Sr2MgH6 (P-3m1): theory against experiment

Lattice constant c. Calculations give 4.148 Å with DFT (PBEsol), 4.189 Å with HSE06 hybrid DFT and 4.19 Å with r2SCAN meta-GGA. Measurements give 4.171 Å (293 K, powder diffraction).

Lattice constant a. Calculations give 5.467 Å with HSE06 hybrid DFT, 5.469 Å with r2SCAN meta-GGA and 5.412 Å with DFT (PBEsol). In the lab it is 5.561 Å (293 K, powder diffraction).